First-principles data

When OsSb2 (Pnnm) is calculated with rev-vdW-DF2, the atomic volume is 21.8 Å³/atom. Experiment gives OsSb2 (Pnnm) a volume of 21.26 Å³/atom (diffraction).
We ran DFT-LDA on Cu1 Fe1 S2 (I-42d, No. 122) and found that its Fe spin magnetic moment m_s is 1.98 μB. Experiment gives it an ordered moment of 3.23 μB (chalcopyrite, tetragonal, for Fe, 300 K, powder neutron diffraction).